Compound & Symmetry & Case & Functional & Result & experiment \\
\hline
TiNi$_5$ & Cmmm & under uniaxial strain of -3% in the [001] direction & DFT-HSE06 & V/N 11.0 Å^3/atom & - \\
MoCuPt & I4mm & - & DFT-PBEsol & elastic stiffness coefficient c$_{13}$ 193.7 GPa; elastic stiffness coefficient c$_{33}$ 308.1 GPa; elastic stiffness coefficient c$_{44}$ 154.1 GPa; Drude ħω_p (rms average over x, y and z) 5.353 eV; basal-plane Drude plasma energy ħω_p 5.834 eV; mean ρ$_0$ × λ over crystal directions 9.988 10⁻¹⁶ Ω m² & - \\
delafossite CuInO2 & R-3m & +0.75% uniaxial strain along [11-20] & HISS & V/N 13.5 Å^3/atom & unstrained CuInO2 (R-3m): volume = 13.60 Å³/atom (diffraction) \\
Al$_2$Se$_2$S & Cm & - & r2SCAN+rVV10 & conduction-band effective mass 0.54 m_e & - \\
CoPtNi$_2$GeSi & P4mm & - & DFT (LDA) & electronic DOS in a window of about ±0.4 eV centered on the Fermi energy 0.680 states/eV per atom & - \\
Sr$_3$Sn$_2$O$_7$ & Cmmm & same cell size and shape as Ba$_3$Sn$_2$O$_7$ & DFT-PBEsol & minimum optical phonon frequency ω$_{min}$ at the Γ point (imaginary modes negative) -59.82 cm⁻¹; average ε$_∞$ 4.101; orientationally averaged refractive index in the long-wavelength limit 2.025 & - \\
Ag2AsOF5 & Imm2 & - & TM & conduction-band effective mass 0.50 m_e & - \\
Si$_9$C & R3m & - & r2SCAN+rVV10+SOC & calculated VBM–CBM gap 0.00 eV & - \\